{"formula": "In2Fe3", "sg": "No. 166", "xc": "PET-OMat-S (machine-learned potential)", "incompressibility [GPa]": 85}
{"formula": "B6Sb", "sg": "No. 166", "xc": "PBEsol", "incompressibility [GPa]": 167}
{"formula": "CdZnIn4O8", "sg": "F-43m", "xc": "SevenNet-0 (machine-learned potential)", "incompressibility [GPa]": 131}
{"formula": "c-titanium disulfide", "lab value": "TiS2 (P-3m1): bulk modulus 45.9 GPa", "xc": "PBE+D3(BJ)", "incompressibility [GPa]": 56}
{"formula": "NiCoFe2", "sg": "No. 123", "xc": "PET-OMat-S (machine-learned potential)", "remark": "doubtful: it relaxed to a cell whose proportions differ from the given one's by over 8%", "incompressibility [GPa]": 168}
{"formula": "AlSc5N6", "sg": "No. 155", "xc": "PBEsol", "incompressibility [GPa]": 174}
{"formula": "SnMgSeTe", "sg": "No. 160", "xc": "PET-OMat-S (machine-learned potential)", "incompressibility [GPa]": 40}
{"formula": "AlCdTi4C2", "sg": "No. 187", "xc": "MACE-MPA-0 (machine-learned potential)", "incompressibility [GPa]": 124}
{"formula": "Zr3WO8", "sg": "P1", "xc": "CHGNet 0.3.0 (machine-learned potential)", "incompressibility [GPa]": 165}
{"formula": "Bi3AsSeTe5", "sg": "No. 8", "xc": "PET-OMAD-S (machine-learned potential)", "incompressibility [GPa]": 37}
{"formula": "Fe2PtPd", "sg": "Pmm2", "xc": "EAM (force field)", "incompressibility [GPa]": 175}
{"formula": "wurtzite gallium arsenide", "lab value": "GaAs (F-43m): bulk modulus 74.7 GPa", "xc": "MACE-MPA-0 (machine-learned potential)", "incompressibility [GPa]": 66}
{"formula": "Mn6TeSe5", "sg": "No. 155", "xc": "MACE-MPA-0 (machine-learned potential)", "incompressibility [GPa]": 52}
{"formula": "Sn5Ge3Si4", "sg": "P3m1", "xc": "PET-OMat-S (machine-learned potential)", "incompressibility [GPa]": 50}
{"formula": "Sn5GeSi10", "sg": "P2", "xc": "GFN1-xTB (tight binding)", "incompressibility [GPa]": 66}
{"formula": "Zn2Ti3TaSi2", "sg": "No. 63", "xc": "PET-MAD-S 1.6 (machine-learned potential)", "incompressibility [GPa]": 135}
{"formula": "Zn6S4SeTe", "sg": "No. 156", "xc": "SevenNet-0 (machine-learned potential)", "incompressibility [GPa]": 63}
{"formula": "SnTaSr2O6", "sg": "No. 123", "xc": "MACE-MPA-0 (machine-learned potential)", "incompressibility [GPa]": 93}
{"formula": "Zn4CdO5", "sg": "No. 160", "xc": "SevenNet-0 (machine-learned potential)", "incompressibility [GPa]": 120}
{"formula": "Be3Cd3S5Se", "sg": "No. 8", "xc": "PET-OMat-S (machine-learned potential)", "incompressibility [GPa]": 64}
{"formula": "w-aluminum nitride", "case": "P = 10 GPa", "lab value": "AlN (wurtzite, P63mc) at ambient pressure: bulk modulus 207.9 GPa", "xc": "PBEsol", "incompressibility [GPa]": 241}
{"formula": "PbAgLi2", "sg": "No. 216", "xc": "LDA", "incompressibility [GPa]": 54}
{"formula": "Bi2Pd2Ba", "sg": "No. 123", "xc": "PBE", "incompressibility [GPa]": 48}
{"formula": "Ca2BaAs2", "sg": "No. 164", "xc": "PET-OMat-S (machine-learned potential)", "incompressibility [GPa]": 35}